Calculated properties

Within PBE, ordered Si0.5Ge0.5 (R3m) (remark: without LO-TO splitting) is found to have an ω_max(Γ) of 449 cm-1. Experimentally, Si0.5Ge0.5 (diamond-type random alloy, Fd-3m) has a highest zone-centre phonon of 490 cm⁻¹ (film, 300 K, Raman scattering).
Ni3Au (Pm-3m) was studied in MACE-MPA-0 (machine-learned potential) (remark: without LO-TO splitting), where its ω_max(Γ) equals 225 cm-1.
Cd4Zn3SeTe6 (R3m) was studied in Stillinger-Weber (force field) (remark: without LO-TO splitting), where its ω_max(Γ) equals 270 cm-1.
Within MACE-MPA-0 (machine-learned potential), wurtzite MgTe (P63mc) (remark: without LO-TO splitting) is found to have an ω_max(Γ) of 241 cm-1.
Al3P2As (Imm2) was studied in PET-OMAD-S (machine-learned potential) (remark: without LO-TO splitting), where its ω_max(Γ) equals 428 cm-1.
Within LDA, ordered Ga0.5Al0.5Bi (P-4m2) (+1% uniaxial deformation along [001]) (remark: without LO-TO splitting) is found to have an ω_max(Γ) of 298 cm-1.
Na2AuAlCl6 (P4/mmm) was studied in PET-MAD-S 1.6 (machine-learned potential) (remark: without LO-TO splitting), where its ω_max(Γ) equals 483 cm-1.
Within MACE-MPA-0 (machine-learned potential), RuNiAl2 (P4/mmm) ((001) plane strained biaxially by -1.6%) (remark: without LO-TO splitting) is found to have an ω_max(Γ) of 374 cm-1.
Within LDA, GeSiS2Se2 (C2) (uniaxially strained by +1% along [001], zero transverse strain) (remark: without LO-TO splitting) is found to have an ω_max(Γ) of 513 cm-1.
Within MACE-MPA-0 (machine-learned potential), BaPt3O6 (Cmmm) (remark: without LO-TO splitting) is found to have an ω_max(Γ) of 584 cm-1.
Within PBEsol, double perovskite Ba2ScNbO6 (Fm-3m) (remark: without LO-TO splitting) is found to have an ω_max(Γ) of 785 cm-1.
Within PET-OMAD-S (machine-learned potential), Sn3SeTe2 (P-3m1) ((0001)-plane biaxial strain: +2.4%, cell clamped out of plane) (remark: without LO-TO splitting) is found to have an ω_max(Γ) of 126 cm-1.